First-principles data

* rhombohedral Ga13C2 (space group R-3m, no. 166): PET-MAD-S 1.6 (machine-learned potential) incompressibility 70 GPa
* In3Ga4P2As5 (space group R3m): PET-OMAD-S (machine-learned potential) incompressibility 62 GPa
* CuAg5GaSn (space group Amm2): PET-OMat-S (machine-learned potential) incompressibility 76 GPa
* monoclinic ordered Cd0.2Mg0.5Hg0.3S0.8Te0.1Se0.1 (space group Pm, no. 6): MACE-MPA-0 (machine-learned potential) incompressibility 46 GPa
* rhombohedral MgSiO3 (magnesium metasilicate) (space group R3c, no. 161): MACE-MPA-0 (machine-learned potential) incompressibility 216 GPa; vs experiment: MgSiO3 (perovskite, Pnma): bulk modulus = 259.6 GPa (powder, 300 K, synchrotron XRD in diamond anvil cell)
* trigonal GaAl3N3P (space group P3m1, no. 156): MACE-MPA-0 (machine-learned potential) incompressibility 142 GPa
* hexagonal TiWGe (space group P-62m, no. 189): PET-OMat-S (machine-learned potential) incompressibility 185 GPa
* monoclinic SnGe2O6 (space group C2, no. 5): rigid-ion Morse (force field) incompressibility 8 GPa